Computed values

formula & symmetry & functional & average volume per atom [Å³/atom] & measured \\
\hline
BaSF & Cmce, no. 64 & DFT (r2SCAN) & 23.8 & BaSF (C2/m): volume = 22.68 Å³/atom (293 K, diffraction) \\
MnSnO4 & P21/c, no. 14 & r²SCAN+rVV10 & 10.6 & - \\
MgVO2 & I41/amd, no. 141 & r²SCAN+U & 9.7 & - \\
TiTa3S2 & P4/nmm, no. 129 & vdW-DF3-opt2 & 16.7 & - \\